When intermetallic Mg7Tl in P-6m2 is calculated with DFT (LDA), the formation energy from the elements is -0.04 eV atom⁻¹.
When ScNiTiSi2 (scandium nickel titanium silicide) in C2/m is calculated with vdW-DF2 (remark: doubtful: it includes the strain energy of another functional's geometry), the formation energy from the elements is -0.59 eV atom⁻¹.
When intermetallic MgTaRu2 in P4/mmm is calculated with DFT-r2SCAN, the formation energy from the elements is -0.40 eV atom⁻¹.
We ran DFT-r2SCAN on intermetallic MnFe2Pb3 in Cmmm and found that its formation energy from the elements is 0.23 eV atom⁻¹.
When Ba2 O1 S1 in Cc is calculated with DFT-PBEsol, the formation energy from the elements is -2.24 eV atom⁻¹.
We ran DFT (LDA) on Ge1 Ni3 Pt1 Si1 in P-6m2 and found that its formation energy from the elements is -0.35 eV atom⁻¹.
We ran AM05+SOC on PbSnTe2 (lead tin telluride) in Pmm2 (remark: doubtful: it includes the strain energy of another functional's geometry) and found that its formation energy from the elements is -0.29 eV atom⁻¹.
We ran r2SCAN+SOC on Ba3HfZr2Sb6 (barium hafnium zirconium antimonide) in C2/m and found that its formation energy from the elements is -0.99 eV atom⁻¹.
In the lab, SnO2 (P42/mnm) shows a formation enthalpy of -137.8 kcal/mol (crystalline oxide). When fluorite-type SnO2 is calculated with DFT-r2SCAN, the formation energy from the elements is -1.62 eV atom⁻¹.
When Mg4Pd3Zn in R-3m is calculated with PET-MAD-S 1.6 (machine-learned potential), the formation energy from the elements is -0.58 eV atom⁻¹.
We ran MACE-MPA-0 (machine-learned potential) on CrV2NbN4 in R3m and found that its formation energy from the elements is -0.87 eV atom⁻¹.
We ran DFT-PBEsol on RhNi3Cu4 in I4/mmm and found that its formation energy from the elements is 0.08 eV atom⁻¹.
When intermetallic CoPtPdNi5 in P4/mmm is calculated with DFT-PBEsol, the formation energy from the elements is 0.01 eV atom⁻¹.
We ran rVV10 on SmS2 in P21/c and found that its formation energy from the elements is -1.81 eV atom⁻¹.
When W3Ru2Ni in P4/mmm is calculated with PET-OMat-S (machine-learned potential), the formation energy from the elements is 0.07 eV atom⁻¹.
When C1 Si1 Ta3 in Cmcm is calculated with SOGGA11, the formation energy from the elements is -0.70 eV atom⁻¹.
When AgHgS (silver mercury sulfide) in Ima2 is calculated with rev-vdW-DF2, the formation energy from the elements is -0.05 eV atom⁻¹.
Measurements on LaSb (Fm-3m) find a formation enthalpy of -261.1 kJ/mol (300 K, direct-reaction isoperibol calorimetry). When B2 LaSb is calculated with MS0, the formation energy from the elements is -1.06 eV atom⁻¹.
We ran PET-OMat-S (machine-learned potential) on intermetallic CaSrZn2Sn2 in P-3m1 and found that its formation energy from the elements is -0.51 eV atom⁻¹.
When intermetallic InRuGa in Cmcm is calculated with DFT-PBEsol, the formation energy from the elements is -0.09 eV atom⁻¹.
When PbMg2S3 (lead magnesium sulfide) in P3m1 is calculated with DFT (LDA), the formation energy from the elements is -1.09 eV atom⁻¹.
When MnRhCoSi (manganese rhodium cobalt silicide) in F-43m is calculated with TM (remark: doubtful: it includes the strain energy of another functional's geometry), the formation energy from the elements is -0.60 eV atom⁻¹.
When a 2D sheet of O6 S1 W1 is calculated with DFT-r2SCAN, the formation energy from the elements is -1.36 eV atom⁻¹.
We ran DFT-r2SCAN on Hg1 In1 P1 S1 in R3m and found that its formation energy from the elements is -0.33 eV atom⁻¹.